{"compound": "FeMnLa2O6", "space_group": "P4/mmm", "system": "at a pressure of 5 GPa", "method": "hybrid DFT (HSE06)", "computed E_g [eV]": 0.00}
{"compound": "B1 CsF", "method": "GW (G0W0 from LDA)", "computed E_g [eV]": 8.25, "experiment": "band gap 9.8 eV (single crystal, direct)"}
{"compound": "ordered Hf0.5Zr0.5GeO4", "space_group": "I-4", "method": "DFT-PBE", "computed E_g [eV]": 3.91}
{"compound": "Na6SbPTe8", "space_group": "Amm2", "method": "hybrid DFT (HSE06)", "computed E_g [eV]": 0.44}
{"compound": "Mo3VSeTe7", "system": "free-standing 2D crystal", "method": "rev-vdW-DF2", "computed E_g [eV]": 0.00}
{"compound": "ordered Ge2.5Si0.5N4", "space_group": "F-43m", "method": "GLLB-SC", "computed E_g [eV]": 3.62}
{"compound": "ordered Zn0.5Cd0.5Rh2O4", "space_group": "F-43m", "method": "HSE06@PBE", "computed E_g [eV]": 2.33}
{"compound": "Hf3As2S3", "space_group": "P-62m", "method": "DFT-PBE", "computed E_g [eV]": 0.00}
{"compound": "BaPbTi2O6", "space_group": "Imm2", "method": "DFT-PBE", "computed E_g [eV]": 2.14}
{"compound": "ScGeSbTe4", "space_group": "R3m", "system": "under biaxial strain of -2% in the (0001) plane", "method": "DFT (LDA)", "computed E_g [eV]": 0.00}
{"compound": "GaBa3PO7", "space_group": "P6_3mc", "method": "HSE06@PBE", "computed E_g [eV]": 4.89}
{"compound": "Au2CuIn", "space_group": "P3m1", "method": "DFT (LDA)", "computed E_g [eV]": 0.00}
{"compound": "ordered InGa0.5Al0.5O3", "space_group": "R3", "system": "[0001] axis strained by +2%, remaining dimensions unchanged", "method": "HSE06@PBE", "computed E_g [eV]": 3.70}
{"compound": "MoSeS", "space_group": "P-3m1", "system": "under biaxial strain of +0.8% in the (0001) plane", "method": "GFN1-xTB (tight binding)", "remark": "doubtful: it relaxed to a cell whose proportions differ from the given one's by over 8%", "computed E_g [eV]": 0.39, "experiment": "MoSeS (P3m1): optical gap 1.78 eV (film, 1 layer, 0 K, photoluminescence of the neutral exciton)"}
{"compound": "Nb2Ru2ZrN5", "space_group": "Imm2", "system": "at a pressure of 10 GPa", "method": "DFT (r2SCAN)", "computed E_g [eV]": 0.00}
{"compound": "Al6P5As", "space_group": "Cm", "method": "HSEsol", "computed E_g [eV]": 2.09}